H3HfNi (Cmcm)
functional: r2SCAN
cell volume per atom: 8 Å³/atom

AlFe5Mn2 (I4/mmm)
functional: PBEsol+DMFT at 600 K with a fixed double counting
magnetic-ion share of the DMFT DOS at the gap edge where that share is smaller (0 if gapless or if a wide band sets the gap): 0.00 %
DMFT lasting moment m averaged over the Fe sites: 1.66 Bohr magnetons

cadmium tin diphosphide chalcopyrite
functional: r2SCAN, without spin-orbit coupling, at 300 K
electron density-of-states effective mass: 0.08 m_0
density of states effective mass of holes mdh: 0.48 m_0

BPt2Y (P6222), (11-23)-oriented surface
functional: r2SCAN
γ_surf: 1.9 J m⁻²

dimorphite (tetraarsenic trisulfide)
functional: r2SCAN+D4
cell volume per atom: 26 Å³/atom
measured: volume 26.08 Å³/atom (diffraction)

CuCo2S4 (Fd-3m)
functional: r2SCAN+rVV10
mass per unit volume: 4.96 g/cm³
formation energy with respect to competing phases: -43 meV atom⁻¹
atomization energy per atom: 4.31 eV per atom
electronic density of states at the Fermi level N(EF): 0.57 per eV per atom
measured: density 4.84 g/cm³ (carrollite)

AuMn7N2 (P4/mmm)
functional: r2SCAN
maximum local magnetic moment: 4.23 Bohr magnetons
saturation magnetization: 1.54 T
absolute spin polarisation at the Fermi level: 19 %
energetic preference for ferromagnetism over the lowest-lying alternative ordering: -129 meV per magnetic atom

Al3FeNb2 (P63/mmc), (10-10)-oriented surface
functional: r2SCAN
γ_surf: 2.1 J m⁻²

CaSn3Te4 (P4/mmm), anion: Te
functional: r2SCAN+rVV10
hydrolysis energy (forming H2Te): 0.04 eV per H₂O

Br8K6Sr (Fm-3m), (210)-oriented surface
functional: r2SCAN
γ_surf: 0.2 J m⁻²

δ-Al3Ni2 (P-3m1)
functional: r2SCAN
mass per unit volume: 4.87 g/cm³
formation energy with respect to competing phases: -25 meV atom⁻¹
atomization energy per atom: 4.66 eV per atom
electronic density of states at the Fermi level N(EF): 0.23 per eV per atom
measured: density 4.76 g/cm³ (hexagonal)

ordered Mg0.25Zn0.75Se (I-42m)
functional: r2SCAN
net magnetization: 0.0 Bohr magnetons per atom

FeB-type titanium monoboride, (301)-oriented surface
functional: r2SCAN
workfunction: 4.1 eV

α-titanium carbosilicide
functional: r2SCAN
net magnetization: 0.0 Bohr magnetons per atom

MgSe4Y2 (Fd-3m), (100)-oriented surface
functional: r2SCAN
remark: may be polar
γ_surf: 0.7 J m⁻²

ErPSe4 (I41/acd)
functional: r2SCAN
mass per unit volume: 5.44 g/cm³
formation energy with respect to competing phases: 27 meV atom⁻¹

KLi2(OH)3 (P21/m)
functional: r2SCAN+rVV10
mass per unit volume: 2.09 g/cm³
formation energy with respect to competing phases: -25 meV atom⁻¹
atomization energy per atom: 3.82 eV per atom

AlGeP (P3m1), (11-21)-oriented surface
functional: r2SCAN
remark: may be polar
γ_surf: 1.2 J m⁻²

P2TiW (P-6m2)
functional: r2SCAN
formation energy from the elements: -0.9 eV per atom

ZrTa2C3 (P-3m1)
functional: revTPSS
formation energy from the elements: -0.8 eV per atom

AlCa2NiO5 (Ima2)
functional: r2SCAN
mass per unit volume: 3.96 g/cm³
formation energy with respect to competing phases: 17 meV atom⁻¹
atomization energy per atom: 5.63 eV per atom
electronic density of states at the Fermi level N(EF): 0.08 per eV per atom

potassium hexaiodotellurate(IV) (P21/c)
functional: diffusion Monte Carlo on cohesion (with LDA's fixed nodes)
E_coh (DMC): 2.19 eV per atom

Hg1212 (P4/mmm)
functional: r2SCAN+DMFT at 600 K with a fixed double counting, paramagnetic
DMFT bandgap Eg in the PM phase: 0.0 eV
DMFT instantaneous local magnetic moment: 0.774 Bohr magnetons

PtSbSi (Pbca)
functional: r2SCAN+rVV10
mass per unit volume: 9.88 g/cm³
formation energy with respect to competing phases: -24 meV atom⁻¹
atomization energy per atom: 5.10 eV per atom

AgIn2AsSe2 (Cm)
functional: r2SCAN+rVV10
cell volume per atom: 28 Å³/atom

monoclinic iron monogermanide
functional: r2SCAN
cell volume per atom: 14 Å³/atom
measured: FeGe (P213): volume 12.89 Å³/atom (diffraction)

SbSiTe3 (R-3)
functional: r2SCAN+D4
formation energy from the elements: -0.1 eV per atom

LaNiO4 (P-1)
functional: r2SCAN+U
maximum local magnetic moment: 0.92 Bohr magnetons
saturation magnetization: 0.00 T
energetic preference for ferromagnetism over the lowest-lying alternative ordering: -5 meV per magnetic atom

wurtzite cadmium monosulfide (P63mc)
functional: r2SCAN+rVV10
net magnetization: 0.0 Bohr magnetons per atom

V3Co3Ga2 (R3m)
functional: r2SCAN
formation energy from the elements: -0.2 eV per atom

Ca2OP2Sr2 (I4/mmm)
functional: r2SCAN
shear modulus: 46 GPa
modulus of elasticity: 110 GPa

CdMg2Se3 (Cc), (010)-oriented surface
functional: r2SCAN
ionisation energy: 6.4 eV